First-principles data

Task: estimate the PET-OMat-S (machine-learned potential) result for cubic TiSrO3.
Answer: average volume per atom 12.3 Å3/atom
Experimentally, TiSrO3 (Pm-3m) has a volume of 11.85 Å³/atom (diffraction).

Task: estimate the PBE+D3(BJ) result for AlB3N2P2 (Pmm2) (remark: doubtful).
Answer: average high-frequency dielectric constant 12.56 and polarization-averaged long-wavelength refractive index 3.545

Task: estimate the MACE-MPA-0 (machine-learned potential) result for Cu2MnPbS4 (I-42m).
Answer: formation energy per atom -0.36 eV atom⁻¹

Task: estimate the RPBE result for Ga2BP3 (Imm2) (+3% biaxial strain in the (001) plane, other dimensions held).
Answer: reciprocal of the direction-averaged inverse hole effective mass 0.236 m_e